Computed values

- Mg6TiO8 in Fm-3m: HSE06 theoretical energy band gap 5.55 eV
- AlN in #129: HSE06 theoretical energy band gap 4.49 eV [expt.: AlN (wurtzite, P63mc): band gap 6.28 eV (300 K)]
- Ta4RePt2 in I4/mmm: r2SCAN theoretical energy band gap 0.00 eV
- cubic antiperovskite Ca<sub>3</sub>GeO: r2SCAN theoretical energy band gap 0.24 eV [expt.: Ca3GeO (Imma): band gap 0.8 eV (powder, diffuse reflectance)]
- AuCs<sub>3</sub>I<sub>2</sub> in #123: HSE06 theoretical energy band gap 2.92 eV
- Ge<sub>4</sub>Se<sub>3</sub>Te in #156: HSE06 theoretical energy band gap 0.28 eV
- In<sub>3</sub>KSe<sub>6</sub>Tl<sub>2</sub> in #12: HSE06 theoretical energy band gap 1.11 eV
- H<sub>3</sub>Rb<sub>3</sub>S<sub>2</sub>Se in #14: r²SCAN+rVV10 theoretical energy band gap 3.45 eV